{"formula": "tetragonal uranium disilicide", "xc": "BEEF-vdW", "remark": "in its own antiferromagnetic order", "magnetic moment [μB per atom]": 0.00}
{"formula": "CuFeS2", "sg": "I-42d", "xc": "vdW-DF3-opt2", "remark": "in its own antiferromagnetic order", "magnetic moment [μB per atom]": 0.00}
{"formula": "MnP-type iridium monosilicide", "sg": "Pnma", "xc": "HSE06+D3", "magnetic moment [μB per atom]": 0.07}
{"formula": "Eu2ZnGe2OS6", "sg": "P-421m", "xc": "vdW-DF3-opt2", "remark": "in its own antiferromagnetic order", "magnetic moment [μB per atom]": 0.00}
{"formula": "PtGd", "sg": "Pnma", "expt.": "saturation moment per atom = 3.35 μB (polycrystal, 4.2 K, spontaneous magnetization)", "xc": "r²SCAN+D3", "magnetic moment [μB per atom]": 3.65}
{"formula": "Al3Ni2Ce", "sg": "P6/mmm", "xc": "vdW-DF3-opt2", "magnetic moment [μB per atom]": 0.00}
{"formula": "A15 IrCr3", "xc": "HSE06", "remark": "in its own antiferromagnetic order", "magnetic moment [μB per atom]": 0.00}
{"formula": "tetragonal Nb5Ge3", "xc": "HSE06+D3", "magnetic moment [μB per atom]": 0.00}
{"formula": "molybdenum tribromide", "sg": "Pmmn", "xc": "HSE06", "remark": "in its own antiferromagnetic order", "magnetic moment [μB per atom]": 0.00}
{"formula": "B2 GaRu", "xc": "r2SCAN", "magnetic moment [μB per atom]": 0.00}
{"formula": "manganese aluminum oxide spinel", "sg": "Fd-3m", "xc": "B3LYP", "remark": "in its own antiferromagnetic order", "magnetic moment [μB per atom]": 0.00}
{"formula": "mullite-type Fe4Bi2O9", "xc": "PBE+U", "remark": "in its own antiferromagnetic order", "magnetic moment [μB per atom]": 0.00}